DFT results

ZrCs2F4Br2 [P4/mmm] by DFT (PBEsol) -> lowest Γ-point phonon frequency excluding acoustic modes (imaginary reported as negative) 34.25 cm⁻¹
ordered Sn0.125Si0.875 [P-43m], +0.5% biaxial strain in the (001) plane by HSE06 hybrid DFT -> computed minimum direct band gap 0.741 eV
A15 V3Si [Pm-3n], +3% biaxial strain in the (001) plane by DFT (PBEsol) -> electronic DOS in a window of about ±0.2 eV centered on the Fermi energy 1.257 states/eV per atom, elastic strain energy 17.89 meV/atom, mean in-plane stress σ_∥ (positive = tensile) 9.041 GPa
ordered Cs0.5Na0.5PbBr3 [P4/mmm] by DFT (PBE) -> average volume per atom 43 Å3/atom
ordered GaTe0.5Se0.5 [P-6m2] by PBE+D3(BJ) -> a-axis lattice constant 3.933 Å, length of lattice vector c 16.26 Å, density 5.274 g/cm^3, average nearest-neighbor distance ⟨d_NN⟩ 2.512 Å, shortest Te–neighbor distance in the first coordination shell 2.640 Å, maximum first-shell Te–neighbour separation r_max 2.640 Å
β-Ag3SI by PET-OMAD-S+D3(BJ) (machine-learned potential) -> ΔE (vs. R32 phase) 47.50 meV/atom
GeSb2Se4 [R-3m], -0.75% biaxial strain in the (0001) plane by r2SCAN meta-GGA (remark: doubtful) -> electronic DOS in a window of about ±0.2 eV centered on the Fermi energy 0.348 states/eV per atom
zinc-blende ZnS, -3.6% biaxial strain in the (001) plane by DFT (PBE) -> average volume per atom 19 Å3/atom [observed: unstrained ZnS (F-43m): volume 19.84 Å³/atom (diffraction)]
MoSSe [P-6m2] by MACE-MPA-0+D3(BJ) (machine-learned potential) (remark: without LO-TO splitting) -> highest Γ-point phonon frequency 472 cm⁻¹ [observed: MoSSe (Janus 2H-type monolayer, P3m1): highest zone-centre phonon 444 cm⁻¹ (monolayer, 10 K, Raman)]
AuNi [C2/m], -1% biaxial strain in the (100) plane by DFT (PBEsol) -> maximum first-shell Ni–neighbour separation r_max 2.738 Å, ε_zz (z normal to the (100) plane) 1.066 %
Ta2Mo [P-3m1], on the lattice of NbTa2 by DFT (PBE) -> lowest Γ-point phonon frequency excluding acoustic modes (imaginary reported as negative) 112.7 cm⁻¹
cubic BiK3 by SevenNet-0 (machine-learned potential) -> enthalpy of formation -0.3 eV per atom [observed: BiK3 (P63/mmc): formation enthalpy -226.5 kJ/mol]
GaInS3 [R-3] by HSE06@PBE -> computed energy gap 1.1 eV [observed: GaInS3 (P61): band gap 2.73 eV (imaging spectroscopic ellipsometry)]
wurtzite GaN [P63mc] by DFT (PBE) -> incompressibility 183 GPa [observed: bulk modulus 210 GPa (isotropic average of measured elastic constants)]
Pb6SSe2Te3 [C2] by PET-OMAD-S (machine-learned potential) (remark: without LO-TO splitting) -> highest Γ-point phonon frequency 146 cm⁻¹
WMo3S3Te5 [Pm], +1.6% biaxial strain in the (001) plane by DFT (PBEsol) -> reciprocal of the direction-averaged inverse hole effective mass 1.286 mₑ